How well do first-principles methods describe Rb2CdSiO4 (C2221)?

Volume. Calculations give 16.41 Å³/atom with r²SCAN. Measurements give 16.46 Å³/atom (diffraction).